Calculated properties

At the OFR2 level, monoclinic Ti$_{2}$S$_{2}$SeTe (space group #6) shows a near-Fermi-level density of states (DOS, window half-width ≈ 0.2 eV) of 0.598 states/eV per atom. According to DFT-PBEsol, orthorhombic Mg$_{2}$ZnHgTe$_{4}$ (space group #39) has a reciprocal of the direction-averaged inverse hole effective mass of 0.253 mₑ and a ΔE vs. Pm order of 0.745 meV atom⁻¹. At the PET-OMat-S (machine-learned potential) level, BaSc2Te4O12 (space group P-1) (-2.4% uniaxial strain along [100]) shows a volume of 18 Å³/atom. At the r2SCAN+rVV10+SOC level, orthorhombic Pd$_{5}$Ag$_{2}$Cu$_{2}$Sn$_{3}$ (space group #44) shows a near-Fermi-level density of states (DOS, window half-width ≈ 0.4 eV) of 0.365 states/eV per atom. According to RPA@r2SCAN, monoclinic MnBGe (space group #11) has an E$_{f}$ of -0.1 eV per atom. According to DFT-PBEsol, tetragonal BaPbMnO$_{4}$ (space group #107) (remark: doubtful: it relaxed to a cell whose proportions differ from the given one's by over 8%) has a total magnetic moment per atom of 0.0 Bohr magnetons per atom. At the DFT-PBEsol level, hexagonal HfV$_{6}$P$_{4}$ (space group #187) (lattice fixed to that of HfCr$_{6}$P$_{4}$) shows a near-Fermi-level density of states (DOS, window half-width ≈ 0.4 eV) of 0.783 states/eV per atom, a G$_{H}$ of 96.13 GPa, a modulus of elasticity (Hill average) of 260.3 GPa, an elastic stiffness c11 of 421.4 GPa, an elastic stiffness c12 of 273.1 GPa and an elastic stiffness c13 of 227.7 GPa. At the hybrid DFT (HSE06) level, tetragonal CuPS$_{3}$ (space group #136) shows a unit cell dimension a of 5.429 Å, a c of 14.85 Å, a density of 2.893 g/cm³, a mean nearest-neighbour (NN) spacing of 2.087 Å, a shortest P–neighbor distance in the first coordination shell of 2.004 Å and a maximum distance from P to its first-shell neighbors of 2.104 Å. In the lab, it shows a = 5.256, c = 15.066 Å (X-ray diffraction). According to optPBE-vdW, cubic MnRuFeAl (space group #216) (remark: not the ground state) has a softest optical mode frequency at q = 0 (negative if unstable) of 232.3 cm^-1. According to DFT (LDA), rhombohedral Cs$_{2}$K$_{2}$HgSb$_{2}$ (space group #166) has an E$_{f}$ of -0.5 eV per atom. At the DFT-PBEsol level, monoclinic Ni$_{2}$CuSe$_{6}$ (space group #12) (uniaxial [010] strain of +2%) (remark: doubtful: the k-mesh, or the interpolation on it, may be too coarse) shows a strain energy E$_{s}$ of 2.308 meV atom⁻¹ and a tension-positive uniaxial stress of 2.162 GPa. At the mBEEF level, NiCuPTe2 (space group Cmc21) (on the lattice of PtCuPTe2) shows a near-Fermi-level density of states (DOS, window half-width ≈ 0.2 eV) of 0.453 states/eV per atom.